At the PET-OMat-S (machine-learned potential) level, orthorhombic Ca$_2$GeAs$_2$ in Cmc2$_1$ shows a bulk modulus K of 44 GPa. At the HSE06 level, HgPb4S3Se2 in I4/mmm shows a crystallographic density D$_x$ of 7.768 g cm⁻³, an average nearest-neighbor distance of 2.716 Å, a unit-cell parameter a of 4.307 Å, a unit cell dimension c of 29.58 Å and a Hg-site bond length averaged over the 2 nearest neighbours of 2.519 Å. According to MACE-MPA-0 (machine-learned potential), orthorhombic IrNiRh$_4$Zr$_2$ in Cmmm has a ΔH$_f$ of -0.7 eV/atom. According to r2SCAN, tetragonal Sn$_6$CoLa in P4/mmm (at 1.5 GPa) has a dilatation ΔV/V of -2.280 %. At the B1WC level, monoclinic PtCoBr$_6$ in C2/m (spins alternating (001) planes) shows a maximum site-projected spin moment of 2.553 μB. According to HSEsol, triclinic Ge$_3$AsO$_4$F$_3$ in P1 has a theoretical E$_g$ of 4.8 eV. At the HSE06 level, trigonal Mg6SSeTe4 in P3m1 shows a theoretical smallest direct gap of 2.655 eV and a harmonic mean of the directional hole effective masses of 0.574 mₑ. According to MACE-MPA-0 (machine-learned potential), orthorhombic Ga$_3$InTi$_2$Dy in Fmm2 (+5.4% shear strain between [001] and [010]) has an energy relative to the unstrained structure of 5.722 meV per atom and a σ$_{shear}$ of 1.794 GPa. At the LDA level, cubic FeGaV$_6$ in Pm-3 shows a density of states within about 0.2 eV of the Fermi energy of 0.902 states/eV per atom. According to SevenNet-l3i5 (machine-learned potential), orthorhombic Zn$_3$BeSe$_2$Te$_2$ in Pmm2 has a ΔH$_f$ of -0.6 eV/atom. According to PBEsol+D3(BJ), monoclinic TCNE (C$_6$N$_4$) in P2$_1$/c (+0.8% biaxial strain in the (010) plane) (remark: doubtful) has a harmonic mean of the directional hole effective masses of 2.273 mₑ. According to HSE06, rhombohedral HgSbP in R3m has a theoretical E$_g$ of 0.0 eV. At the LDA level, SrMg2Zn2 in I4/mmm shows a density of states within about 0.2 eV of the Fermi energy of 0.588 states/eV per atom. At the optPBE-vdW level, Sn2GeS6 in R-3 shows a ΔH$_f$ of -0.4 eV/atom. At the OFR2 level, tetragonal SnMn$_8$ in I4/mmm (+2% uniaxial strain along [001], other dimensions held) shows a theoretical E$_g$ of 0.0 eV. At the LDA (VWN) level, Rh2Pt5 in C2/m shows a theoretical E$_g$ of 0.0 eV. According to rev-vdW-DF2, triclinic GeC$_2$N$_2$Se$_2$ in P-1 has a theoretical E$_g$ of 1.9 eV. According to HSE06, KC2N2I in C2/m has a theoretical smallest direct gap of 6.054 eV. According to MGGAC, LiBiOSe in P4/nmm has a m$_e$* of 0.28 mₑ. At the mBJ level, monoclinic ordered Si$_{0.5}$Ge$_{0.3}$Sn$_{0.2}$ in Cm shows a m$_e$* of 0.26 mₑ. At the HSE06 level, RbLiAg2Se2 in C2/m shows a theoretical E$_g$ of 2.9 eV. According to EAM (force field), orthorhombic Cu$_4$Ag$_3$Pt in Pmm2 (+0.75% biaxial strain in the (010) plane) has a volume per atom of 14 Å³/atom. At the HSE06 level, Ba2PrRuO6 in P4/mmm (+4.5% uniaxial strain along [100]) shows a maximum site-projected spin moment of 1.510 μB. Experiment gives unstrained Ba2PrRuO6 (P21/c) an ordered moment of 2.2 μB (for Pr, give or take 0.1, at 7 K, by neutron diffraction). At the SevenNet-l3i5+D3(BJ) (machine-learned potential) level, rhombohedral VNbCu$_2$O$_6$ in R3 (-4.5% uniaxial strain along [0001]) shows a volume per atom of 10 Å³/atom. According to HSE06, tetragonal gadolinium ditelluride (GdTe$_2$) in P4/nmm (+1% uniaxial strain along [001]) (remark: doubtful) has a density of states within about 0.2 eV of the Fermi energy of 0.147 states/eV per atom. According to SevenNet-0 (machine-learned potential), chalcopyrite TlCuTe$_2$ has a volume per atom of 32 Å³/atom. According to mBEEF, hexagonal Sn$_2$In$_3$PtSr$_3$ in P-62m (+1% uniaxial strain along [0001]) has a density of states within about 0.2 eV of the Fermi energy of 0.368 states/eV per atom. At the MACE-MPA-0 (machine-learned potential) level, antiperovskite Cu4N in Pm-3m shows a frequency of the lowest Γ-point optical mode (negative values denote imaginary frequencies) of 92.05 cm-1. At the r2SCAN level, trigonal RuCrV$_2$N$_4$ in P3m1 shows a volume per atom of 9 Å³/atom. According to AFQMC, monoclinic elemental silicon (Si) in C2/m has an atomisation energy per atom of 4.675 eV/atom. When Si (phase not stated) is measured, the cohesive energy is 108 kcal/mol (heat of atomization at 298 K). At the DSH level, monoclinic Al$_2$Cd$_2$SiGeO$_8$F$_2$ in C2 shows a theoretical smallest direct gap of 6.255 eV. At the r2SCAN level, monoclinic Cd$_2$Zn$_3$MgS$_2$Se$_4$ in Cm shows a harmonic mean of the directional hole effective masses of 0.409 mₑ.